crystal	space group	case	expt.	method	volume per atom [Å3/atom]
lanthanum lutetium oxide	P3m1	under biaxial strain of -1% in the (0001) plane	-	PET-OMat-S (machine-learned potential)	14.6
rhombohedral TaBiBa₂O₆	-	+1% strain applied along the [0001] axis	-	PBEsol	15.7
SnIn₂NiAu₄	Pmm2	-	-	PET-OMat-S (machine-learned potential)	20.3
ZnCdSe₂	P3m1	+1% strain applied along the [0001] axis	-	PET-MAD-S 1.6 (machine-learned potential)	25.8
CoPtFe2	Pmmm	-	-	SevenNet-0 (machine-learned potential)	12.3
GaIn₃Se₂S₂	P3m1	under biaxial strain of +3% in the (0001) plane	-	PBE+D3(BJ)	27.4
HfZrO4	I41/a	-1% uniaxial strain along [001]	-	SevenNet-l3i5 (machine-learned potential)	11.4
aluminum niobate	Pbcn	under biaxial strain of +2.4% in the (001) plane	-	r²SCAN+D3(BJ)-ATM	10.3
P2Pb2O7	Fd-3m	-	P2Pb2O7 (P-1): volume 13.86 Å³/atom (diffraction)	SevenNet-0 (machine-learned potential)	11.6
Hf2VN3	P-3m1	+1.2% biaxial strain in the (11-20) plane	-	r2SCAN	10.8
cubic Li3Bi	Fm-3m	+1.2% biaxial strain in the (001) plane	-	PBE+D3(BJ)	17.5
Mg14CuMnO16	P4/mmm	-	-	MACE-MPA-0 (machine-learned potential)	9.8
HgGa2S4	Fmm2	-	HgGa2S4 (I-4): volume 22.21 Å³/atom (diffraction)	PET-MAD-S 1.6+D3(BJ) (machine-learned potential)	22.1
Cd₂Zn₂SeTe₃	R3m	under biaxial strain of -3.6% in the (0001) plane	-	r²SCAN+D4	28.5
Tl₂Ge₂Cl₃Br₃	P-4m2	at 1 GPa	-	PBEsol	28.2
GaInCu₂O₄	P-3m1	under biaxial strain of +2.4% in the (0001) plane	-	PBE	13.3
Ir₃TiO₈	C2/m	at 10 GPa	-	PBEsol	10.2
SiGe	Cc	under biaxial strain of -2% in the (010) plane	-	GFN1-xTB (tight binding)	22.6
Ru₂LaKO₆	Amm2	under biaxial strain of +3% in the (001) plane	-	MACE-MPA-0+D3(BJ) (machine-learned potential)	12.7
PtTiS₂Se₂	C2/m	-	-	rVV10	21.5
titanium dioxide-II	-	-	TiO2 (P42/mnm): volume 10.41 Å³/atom (diffraction)	PET-OMAD-S (machine-learned potential)	10.1
RuMoV₂	Fm-3m	at 1.5 GPa	-	MACE-MPA-0 (machine-learned potential)	14.0
Zn₄GeSiO₈	I-4	+3% strain applied along the [100] axis	-	rigid-ion Morse (force field)	11.8
Ru₃CoSi₄	Pm	-	-	PBE	13.2
L12 Ag₃Mg	Pm-3m	under biaxial strain of +0.5% in the (001) plane	unstrained Ag3Mg (Pm-3m): volume 17.34 Å³/atom (diffraction)	optB88-vdW	17.9
SnCdGe₂O₇	C2	under biaxial strain of -1.6% in the (001) plane	-	PBEsol	12.8
FeNi4	C2/m	-	-	EAM (force field)	10.6
trigonal Se	P3221	at 0.5 GPa	Se (P3221) at ambient pressure: volume 27.10 Å³/atom (diffraction)	PBE+D3(BJ)	23.9
InMn₂NaTe₄	I-42m	-	-	SevenNet-l3i5 (machine-learned potential)	35.1
NbZrPb₂O₆	P4/mmm	-	-	PBEsol	13.7
CdMgTe₂	R3m	under biaxial strain of +0.75% in the (0001) plane	-	PBEsol	34.1
cubic lead(II) fluoride	-	-	volume 18.02 Å³/atom (diffraction)	PET-OMat-S (machine-learned potential)	18.0